KCaAl2F9 (C2221): calculated and measured properties

Volume. Calculations give 12.66 Å³/atom with r2SCAN meta-GGA. Measurements give 12.83 Å³/atom (diffraction).